Simulation summary

Q: What does HSE give for Ag2Ru5 (I4/mmm)?
A: The volume per atom is 14.4 Å3/atom.

Q: What does GGA-PBEsol give for Au2InSb (#1)?
A: The volume per atom is 21.4 Å3/atom.

Task: estimate the PET-MAD-S 1.6 (machine-learned potential) result for Ba2RbO6At (#148).
Answer: lowest ω_opt(Γ) (< 0 if imaginary) 62.21 cm^-1

Task: estimate the HSE result for SnAg2Ca (#225).
Answer: volume per atom 21.8 Å3/atom

Q: What does r²SCAN give for AgCo2Zr2 (#71) (at the lattice parameters of Zr2Co2Cu) (remark: without LO-TO splitting)?
A: The top zone-centre optical mode is 327 cm^-1.

Task: estimate the HSE result for HgCd2Mg2Te5 (#160) (at a pressure of 1.5 GPa).
Answer: lattice parameter a 4.566 Å, lattice parameter c 55.64 Å, ρ 5.515 g/cc, average nearest-neighbor distance 2.783 Å, distance from mercury to the closest atom in its first coordination shell 2.803 Å and maximum first-shell bond length around mercury 2.806 Å

Q: What does TASK give for B3N2As (#156) (at a pressure of 6 GPa)?
A: The D(E) averaged from about 0.2 eV below to about 0.2 eV above EF is 0.068 states/eV per atom.

Task: estimate the r2SCAN+D3(BJ) result for Lu3AcO4Se2 (#8) (remark: doubtful: it includes the strain energy of another functional's geometry).
Answer: formation energy referenced to the P-3m1 phases of Ac2O2Se and Lu2O2Se 71.50 meV/atom

Task: estimate the r²SCAN result for barium metaniobate (#55).
Answer: volume per atom 13.9 Å3/atom
Measurements on BaNb2O6 (P21/c) find a volume of 13.86 Å³/atom (diffraction).

Q: What does r²SCAN give for YCo2SiSb (I4mm)?
A: The magnetization M is 0.30 Bohr magnetons per atom.

Q: What does HSE give for LiBa2 (#140)?
A: The E_f is 0.03 eV per atom.

Q: What does PBEsol+SOC give for AlRu2Sc3 (#123)?
A: The computed Eg is 0.00 eV.

Q: What does r²SCAN give for Cd2BeSSe2 (#156)?
A: The ρ is 6.052 g/cc, the average nearest-neighbor distance is 2.626 Å, the lattice parameter a is 3.763 Å, the lattice parameter c is 9.481 Å and the mean distance between the beryllium site and the 6 closest atoms is 2.521 Å.

Task: estimate the r²SCAN result for MoSn2SiO6 (#146) (remark: doubtful: it includes the strain energy of another functional's geometry).
Answer: E_f -1.97 eV per atom

Task: estimate the AM05 result for BaBeSbH (P3m1) (on the lattice of SrBeSbH).
Answer: lowest ω_opt(Γ) (< 0 if imaginary) 129.9 cm^-1, average ε∞ 11.11, direction-averaged n(0) 3.333 and Δn (ne − no) -0.256

Q: What does LDA give for LuB (#11)?
A: The D(E) averaged from about 0.4 eV below to about 0.4 eV above EF is 0.598 states/eV per atom.

Q: What does LDA (VWN) give for rock-salt SrO (Fm-3m)?
A: The effective mass of electrons is 0.50 m0.
Experimentally, it has an electron mass of 0.77 m_e (polaron, Hall mobility).

Task: estimate the r2SCAN+rVV10 result for Ti3Te (#221).
Answer: D(E) averaged from about 0.2 eV below to about 0.2 eV above EF 1.229 states/eV per atom and ⟨vF⟩ 2.528 10⁵ m/s

Task: estimate the GGA-PBEsol result for TaAu (P4/mmm).
Answer: E_f -0.08 eV per atom

Q: What does r²SCAN give for GaIrNb (#189)?
A: The D(E) averaged from about 0.2 eV below to about 0.2 eV above EF is 0.359 states/eV per atom.

Q: What does GGA-PBEsol give for Lu3YO8 (#8) (remark: doubtful)?
A: The reciprocal of the direction-averaged inverse hole effective mass is 1.966 m0.

Q: What does PET-MAD-S 1.6 (machine-learned potential) give for CdHgSSe (#160)?
A: The E_f is -0.50 eV per atom.

Task: estimate the HSE result for NbTaN2 (#51).
Answer: lowest ω_opt(Γ) (< 0 if imaginary) 139.2 cm^-1

Q: What does HSE give for WYO4 (#65) (-3% (001) biaxial strain)?
A: The lowest ω_opt(Γ) (< 0 if imaginary) is -80.19 cm^-1.